Computed values

[r²SCAN] PtBaGe₂ (No. 63): volume = 23.4 Å³ per atom
[r²SCAN] Ru₂SrO₆ (No. 162): volume = 13.8 Å³ per atom
[rev-vdW-DF2] Pt₂Te₃ (No. 164): volume = 28.5 Å³ per atom; vs experiment: Pt2Te3 (R-3m): volume = 23.54 Å³/atom (diffraction)
[GGA-PBEsol] LiPdH (I41md): volume = 10.0 Å³ per atom
[r²SCAN] MgAgLiS₂ (No. 156): volume = 18.6 Å³ per atom
[r²SCAN] Zr2NbMoC4 (P-6m2): volume = 11.8 Å³ per atom
[GGA-PBEsol] Ag₂Th (No. 139): volume = 21.9 Å³ per atom; vs experiment: Ag2Th (P6/mmm): volume = 22.65 Å³/atom (diffraction)
[HSE] beta-Cu2HgI4 (I-42m): volume = 34.4 Å³ per atom; vs experiment: volume = 32.45 Å³/atom (diffraction)